Calculated properties

Q: What does DFT-PBE give for LuIr2Si (R-3m)?
A: The volume per atom is 16.6 Å³ per atom.

Task: estimate the HSEsol result for As2PtRb2 (Cmcm).
Answer: volume per atom 30.0 Å³ per atom

Experiment gives CuNaSe (P4/nmm) a volume of 19.11 Å³/atom (diffraction).
Task: estimate the DFT-r2SCAN result for CuNaSe (P4/nmm).
Answer: volume per atom 18.7 Å³ per atom

Q: What does DFT-r2SCAN give for O4SnTc (I41md)?
A: The volume per atom is 11.6 Å³ per atom.

Experiment gives BaCdO2 (Pnma) a volume of 16.86 Å³/atom (diffraction).
Task: estimate the DFT-r2SCAN result for BaCdO2 (P63/mmc).
Answer: volume per atom 22.9 Å³ per atom

Task: estimate the r2SCAN+U result for CuF5Ni (C2/c).
Answer: volume per atom 11.4 Å³ per atom

Q: What does r2SCAN+rVV10 give for Cl9Cs3Ge2 (P3m1)?
A: The volume per atom is 29.4 Å³ per atom.

Task: estimate the DFT-r2SCAN result for F6K2MnNa (I4/mmm).
Answer: volume per atom 14.2 Å³ per atom

Q: What does r2SCAN+rVV10 give for PbCl2·2H2O (P1)?
A: The volume per atom is 15.5 Å³ per atom.

Q: What does DFT-r2SCAN give for Co2Fe2N (P4/mmm)?
A: The volume per atom is 10.6 Å³ per atom.

In the lab, Cr2F5 (C2/c) shows a volume of 12.87 Å³/atom (diffraction).
Task: estimate the DFT-r2SCAN result for chromium(II,III) fluoride (Cr2F5) (P-1).
Answer: volume per atom 12.1 Å³ per atom

Q: What does DFT-HSE06 give for Au2F8Pb (I422)?
A: The volume per atom is 17.6 Å³ per atom.

Q: What does r2SCAN+rVV10 give for AgAuLu2O4 (P2/m) (non-spin-polarized)?
A: The volume per atom is 15.4 Å³ per atom.

Task: estimate the r2SCAN+U+rVV10 result for MnO7SV (P1).
Answer: volume per atom 12.5 Å³ per atom

Q: What does r2SCAN+rVV10 give for Mg2Cd2SeS3 (Pmc21)?
A: The volume per atom is 24.5 Å³ per atom.

Task: estimate the DFT-r2SCAN result for AgAlMg (Cmcm).
Answer: volume per atom 18.0 Å³ per atom